DFT results

MoTi3CN3 in Amm2 was studied in PBEsol, where its lowest optical phonon at the zone centre (negative if imaginary) equals 136.7 cm⁻¹.
Within PBE, ordered AlSb0.25As0.75 in P-43m ((001) biaxial strain, ε∥ = +1.5%, ε⊥ = 0) is found to have an energy relative to the unstrained cell of 4.683 meV/atom and a mean in-plane stress, positive in tension of 1.968 GPa.
B2 ruthenium aluminide in Pm-3m was studied in PET-OMat-S (machine-learned potential), where its volume equals 14 Å³/atom. In the lab, RuAl (Pm-3m) shows a volume of 13.39 Å³/atom (diffraction).
WTaSi4 in Cmmm (using the VWSi4 cell parameters) was studied in r2SCAN+rVV10, where its density of states within about 0.2 eV of the Fermi level equals 0.212 states/eV per atom.
Within optB88-vdW, molybdenum diarsenide in C2/m (C2/m before relaxation) (remark: doubtful: it includes the strain energy of another functional's geometry) is found to have an energy of formation of -0.2 eV/atom.
Within PBE, B20 nickel monosilicide in P213 (under biaxial strain of -1% in the (001) plane) is found to have a density of states within about 0.2 eV of the Fermi level of 0.347 states/eV per atom, an energy relative to the unstrained cell of 1.127 meV/atom and a mean in-plane stress, positive in tension of -1.471 GPa.
NiAs-type manganese antimonide in P63/mmc (FM state) was studied in PBE, where its energy of formation equals 0.0 eV/atom. Experimentally, MnSb (hexagonal, P63/mmc) has a formation enthalpy of -0.141 eV/atom (298 K).
Within PBEsol, ordered Si0.75Ge0.25O2 in C2 is found to have a volume of 15 Å³/atom.
Within PBE, In2NAs in R3m (+0.8% biaxial strain in the (0001) plane) is found to have a density of states within about 0.2 eV of the Fermi level of 0.130 states/eV per atom, an energy relative to the unstrained cell of 0.901 meV/atom and a mean in-plane stress, positive in tension of 0.933 GPa.
Within r2SCAN+D3(BJ), AgSb2Au in Cmmm (at 1.5 GPa) is found to have a density of states within about 0.2 eV of the Fermi level of 0.363 states/eV per atom and a mean Fermi velocity of 12.91 10⁵ m/s.
scandia in R-3c (at 6 GPa) was studied in PBEsol (remark: without LO-TO splitting), where its top optical phonon equals 664 cm-1. In experiments on Sc2O3 (Ia-3) at ambient pressure, the highest zone-centre phonon is 669 cm⁻¹ (powder, Raman).
Within PET-OMAD-S (machine-learned potential), 14H-silicon carbide is found to have a volume of 10 Å³/atom. Experiment gives SiC (P3m1) a volume of 10.35 Å³/atom (diffraction).
sinoite (disilicon dinitride oxide) (under biaxial strain of -2.4% in the (010) plane) was studied in PBE, where its volume equals 12 Å³/atom. When unstrained Si2N2O (Cmc21) is measured, the volume is 11.81 Å³/atom (diffraction).
Within HSE06, alpha-copper indium diselenide (+2.4% uniaxial deformation along [110], cell otherwise fixed) is found to have a calculated smallest direct gap of 0.665 eV. When unstrained CuInSe2 (chalcopyrite, I-42d) is measured, the band gap is 1.04 eV (single crystal, 300 K, spectroscopic ellipsometry).
Within GW (G0W0 from PBE), layered perovskite strontium orthotitanate is found to have a calculated smallest direct gap of 4.007 eV.
monoclinic Cr3Se4 (+1.6% uniaxial deformation along [010], cell otherwise fixed) was studied in PET-OMat-S (machine-learned potential), where its energy relative to the unstrained cell equals 1.621 meV/atom and its uniaxial stress, positive in tension equals 1.579 GPa.
Within PBEsol+D3, Zn2CdMg3O6 in Cm (under biaxial strain of +2.4% in the (001) plane) is found to have a volume of 13 Å³/atom.
Within revPBE, Sn2HgSeTe2 in P-3m1 (-0.5% biaxial strain in the (0001) plane) is found to have a density of states within about 0.2 eV of the Fermi level of 0.381 states/eV per atom.
Within r2SCAN, In6SbBi in P-6m2 (remark: doubtful) is found to have a density of states within about 0.2 eV of the Fermi level of 0.534 states/eV per atom.
Within LDA, 2H-molybdenum ditelluride (under biaxial strain of -0.75% in the (0001) plane) (remark: doubtful) is found to have a hole mass (harmonic mean over directions) of 0.741 m_e.
Within PBE, zinc-blende niobium mononitride in F-43m is found to have a density of states within about 0.2 eV of the Fermi level of 0.695 states/eV per atom, a mean Fermi velocity of 3.702 10⁵ m/s and an energy relative to the rocksalt structure of 250.4 meV/atom.
Within PBE, manganese(II) sulfide in P63/mmc (-2.4% uniaxial deformation along [11-20], cell otherwise fixed) is found to have a mean distance to the nearest neighbour of 2.496 Å, a shortest distance from S to its first shell of neighbours of 2.496 Å and a longest distance from S to its first shell of neighbours of 2.522 Å.
Within MACE-MPA-0 (machine-learned potential), InGaAl2O6 in P-3m1 is found to have a lowest optical phonon at the zone centre (negative if imaginary) of 93.75 cm⁻¹.
Within LDA, P2TeO8 in Pnnm (remark: doubtful: it includes the strain energy of another functional's geometry) is found to have an energy of formation of -1.8 eV/atom.